* KGdIr$_{2}$S$_{6}$ [P4/mmm], at 4 GPa: PBEsol+U density of electronic states g(E) within roughly 0.2 eV on either side of the Fermi level 0.770 states/eV per atom, spin polarization P close to the Fermi level -2.08 %
* Al2NP [R3m]: PBEsol0 calculated band gap 0.82 eV
* GaAlN2 [P3m1], -2.25% uniaxial strain along [11-20], other dimensions held: GW (G0W0@PBE) calculated band gap 4.54 eV
* ZrNbW$_{2}$N$_{4}$ [Pmm2]: DFT (r2SCAN) V/N 10.7 Å³ per atom
* Al$_{2}$ScN$_{3}$ [P3m1]: HSE03 calculated lowest direct bandgap 4.038 eV
* TaVSn$_{2}$S$_{6}$TeSe [P3m1]: rVV10 net magnetic moment μ 0.10 μB per atom
* ordered In$_{0.75}$Ga$_{0.25}$As [Pmm2], +1% biaxial strain parallel to (001): DFT (PBEsol) cell length a 4.268 Å, b 8.560 Å, unit-cell edge length c 5.906 Å, mass density 5.494 g/cm³, mean nearest-neighbour distance 2.558 Å, shortest Ga–neighbor distance in the first coordination shell 2.482 Å
* GeSiN$_{2}$O [Cm]: HSE06@PBE calculated lowest direct bandgap 4.792 eV
* NiSb$_{2}$ (nickel diantimonide) [Pnnm], -0.5% biaxial strain parallel to (010): DFT-LDA density of electronic states g(E) within roughly 0.2 eV on either side of the Fermi level 0.407 states/eV per atom, strain energy 0.688 meV per atom, mean in-plane normal stress in the tension-positive convention -1.082 GPa
* YMg$_{2}$ [P6/mmm]: DFT (PBEsol) ΔE$_{f}$ -0.08 eV atom⁻¹; vs observed: YMg2 (P63/mmc): formation enthalpy -42.61 kJ/mol (calorimetry)
* Co$_{3}$Pt$_{2}$Ni$_{3}$ [Pm], under uniaxial strain of +4.5% in the [010] direction: DFT (PBEsol) density of electronic states g(E) within roughly 0.2 eV on either side of the Fermi level 1.243 states/eV per atom, spin polarization P close to the Fermi level -71.91 %, maximum local spin moment 1.815 μB, strain energy 20.12 meV per atom, uniaxial tensile stress (negative in compression) 10.54 GPa
* CaSn [Cmcm]: DFT (PBEsol) mass density 4.487 g/cm³, mean nearest-neighbour distance 3.063 Å, cell length a 4.741 Å, b 11.46 Å, unit-cell edge length c 4.328 Å, mean distance between the tin site and the 2 closest atoms 2.913 Å; vs observed: a = 4.81, b = 11.54, c = 4.35 Å (base-centered orthorhombic Cmcm, single crystal, single-crystal X-ray diffraction, on the paper's own axes)
* NiAl$_{7}$ [P$\bar{6}$m2], +2.25% biaxial strain parallel to (0001): DFT (PBEsol) out-of-plane strain normal to (0001) -1.322 %
* GeBiGaSe4 [I-4m2]: SevenNet-l3i5 (machine-learned potential) V/N 25.5 Å³ per atom
* TaMo$_{3}$S$_{8}$ [Pmm2], under uniaxial strain of -1.6% in the [001] direction: r2SCAN+D3(BJ) density of electronic states g(E) within roughly 0.4 eV on either side of the Fermi level 0.214 states/eV per atom, strain energy 3.278 meV per atom, uniaxial tensile stress (negative in compression) -3.483 GPa
* RuAg4 [P-1]: DFT-LDA (remark: not the ground state) net magnetic moment μ 0.00 μB per atom
* WSSe, sheet, +2% uniaxial strain along a shortest lattice vector: HSE06@PBE calculated band gap 2.03 eV
* ordered PbZr$_{0.5}$Ti$_{0.5}$O$_{3}$ [P4mm]: hybrid DFT (HSE06) calculated lowest direct bandgap 3.821 eV
* InCu7O4 [C2/m]: DFT (r2SCAN) bulk elastic modulus 91 GPa
* rock-salt lithium chloride: DFT (r2SCAN) V/N 16.7 Å³ per atom; vs observed: volume 17.00 Å³/atom (diffraction)
* MnTe (manganese telluride) [P6$_{3}$/mmc], +3.6% biaxial strain parallel to (0001): DFT (PBEsol) out-of-plane strain normal to (0001) -3.055 %
* hexagonal close-packed tantalum: AM05 density of electronic states g(E) within roughly 0.2 eV on either side of the Fermi level 1.224 states/eV per atom, average band velocity magnitude at E$_{F}$ 5.203 10⁵ m/s
* Fe$_{2}$CoMnB$_{2}$ [Fmm2]: DFT-LDA density of electronic states g(E) within roughly 0.2 eV on either side of the Fermi level 0.985 states/eV per atom, spin polarization P close to the Fermi level 33.96 %, maximum local spin moment 1.353 μB
* ordered Cd$_{0.25}$Zn$_{0.75}$O [P3m1]: HSE06@PBE calculated band gap 1.65 eV; vs observed: Cd0.25Zn0.75O (alloy, P63mc): band gap 2.46 eV (film, near-band-edge luminescence)